We ran BEEF-vdW, on RPBE's structures on the (110) surface plane of Cu4Si (P2_13) (slab: large) and found that its adsorption energy ΔE_Cl calculated with the BEEF-vdW functional is -1.10 eV, its BEEF-vdW-computed energy of adsorption for OH is -0.50 eV and its ΔΔE_ads(Cl − OH) from DFT with BEEF-vdW is -0.60 eV.
When Ca11CdW2O12F12 (P1) is calculated with r2SCAN+rVV10, the computed band gap Eg is 3.8 eV.
We ran DFT-r2SCAN on the (001) surface of SrAu2SnSe4 (C2221) and found that its surface energy γ is 0.3 J/m2.
We ran HSE06+D3 on Hg2CdSeS2 (Cmc2_1) and found that its magnetic moment per atom is 0.0 μB per atom.
When Cu3Sc2AlO6 (P6_3/mcm) is calculated with DFT-r2SCAN, the formation enthalpy is -2.5 eV per atom.
We ran DFT-r2SCAN on Ti8N8H (F-43m) (spin-restricted) and found that its formation enthalpy is -1.7 eV per atom.
We ran r2SCAN+rVV10 on HgSc2SnS6 (I4_1/amd) and found that its volumetric mass density is 4.33 g/cm3, its E_hull (compound itself excluded from the hull) is 45 meV per atom and its cohesive energy is 4.38 eV per atom.
We ran DFT-HSE06 on InGa2Al3As6 (C222) and found that its computed lowest direct bandgap is 1.79 eV and its computed band gap with SOC is 1.69 eV.
We ran DFT-HSE06 on Ac4PoTe5 (P2_1/c) and found that its computed band gap Eg is 0.9 eV.
When YTaBe2Si2 (P-3m1) is calculated with DFT-r2SCAN, the volumetric mass density is 6.44 g/cm3, the E_hull (compound itself excluded from the hull) is 75 meV per atom, the cohesive energy is 5.37 eV per atom and the Fermi-level density of states is 0.18 per eV per atom.
We ran the study of adsorption in HSE06 (starting from r2SCAN+rVV10's structures) on the (001) surface of K2Ag8MnAl5F28 (P4/m) (slab: large) (remark: on one of two sides that nearly tie) and found that its ΔE_ads(CO) at the HSE06 level is -0.75 eV.
When Fe8Co2Si (C2/m) is calculated with DFT-r2SCAN, the lowest antisite pair formation energy is -0.54 eV.
We ran DFT-r2SCAN on Ta2CdC (R-3m) and found that its magnetic moment per atom is 0.0 μB per atom.
We ran DFT-r2SCAN on YCuP2S6 (P21) and found that its formation enthalpy is -0.8 eV per atom.
When lanthanum orthotantalate (Cmc2_1) is calculated with DFT-r2SCAN, the static dielectric constant κ is 48. In experiments on LaTaO4 (monoclinic P21/c), the static permittivity is 21.2 (ceramic, 300 K, infrared reflectivity fit).
When the (10-10) surface plane of CuZr2N3 (P6_3/mmc) is calculated with DFT-r2SCAN, the IP is 4.2 eV.
We ran DFT-r2SCAN on the (0001) surface plane of iridium ditelluride (P-3m1) (slab: large) and found that its r²SCAN ΔE_ads(H) is 0.32 eV, its energy of adsorption of OOH (r²SCAN meta-GGA) is 4.13 eV and its E_ads(H) − E_ads(OOH) (r²SCAN) is -3.80 eV.
We ran DFT-r2SCAN on NiAgAl2 (Fm-3m) and found that its volume is 14 A^3/atom.
We ran DFT-r2SCAN on lead metastannate (R-3) and found that its K0 is 33 GPa.
When CrB-type HfPt is calculated with DFT-r2SCAN, the shear modulus G is 63 GPa.
We ran DFT-r2SCAN on Pt5SnP (P4/mmm) and found that its magnetic moment per atom is 0.0 μB per atom.
When the (0001) surface of Sr2Ga2Ge2O (P63/mmc) is calculated with r2SCAN+rVV10, the surface energy γ is 0.7 J/m2.
When the (001) surface of HfCu (Cmcm) is calculated with DFT-r2SCAN, the WF is 4.0 eV.
We ran DFT-r2SCAN on the (10-17) surface plane of Hf7N (P6_3/mmc) and found that its surface energy γ is 2.0 J/m2.